[PBE] TlCl in Fm-3m: a-axis lattice constant = 6.528 Å [expt.: TlCl (Fm-3m): a = 6.3 Å (film)]
[PBEsol] W3SSe5, sheet (remark: doubtful: it includes the strain energy of another functional's geometry): formation energy per atom = -0.63 eV atom⁻¹
[r²SCAN+rVV10] graphite (C) in P63/mmc, sheet, 2 layers: minimum optical phonon frequency ω_min at the Γ point (imaginary modes negative) = 32.16 1/cm
[HSEsol] Cd2SSe in P3m1: calculated direct gap E_g,dir = 1.518 eV
[r²SCAN+rVV10] Hf1 O8 Ti1 Zr2 in I-42m, No. 121: cell volume per atom = 10.9 Å^3/atom
[PBE+D3(BJ)] hexagonal CsMgCl₃: calculated maximum bandgap in the neighbourhood of the Fermi energy = 5.096 eV, calculated energy gap between occupied and unoccupied states = 5.096 eV [expt.: band gap 8.5 eV]
[HSE06] Ge2STe in Cm: calculated direct gap E_g,dir = 1.061 eV
[PBE] Ge1 Si5 in P3m1, No. 156, neutral Si monovacancy (site 4 of 10), 48-atom supercell: mean radial displacement of the defect's first coordination shell (positive outward) = 0.416 Å, maximum host-atom displacement = 0.675 Å
[SevenNet-l3i5 (machine-learned potential)] chalcopyrite AgGaSe₂: formation energy per atom = -0.45 eV atom⁻¹ [expt.: formation enthalpy -239.4 kJ/mol (298 K, EMF)]
[HSE06@PBE] Janus SnSSe in P3m1, No. 156: calculated bandgap energy = 1.40 eV [expt.: SnSSe (alloy, P-3m1): band gap 1.59 eV (nanostructure, diffuse reflectance)]
[PBEsol] C3 Hf1 N1 Zr3 in R3m, No. 160: a-axis lattice constant = 3.276 Å, lattice parameter c = 32.06 Å
[SevenNet-l3i5+D3(BJ) (machine-learned potential)] Al1 As3 Ga2 in Cm, No. 8, neutral interstitial O atom, 30-atom supercell, referenced to the pure elements: energy of formation = -1.29 eV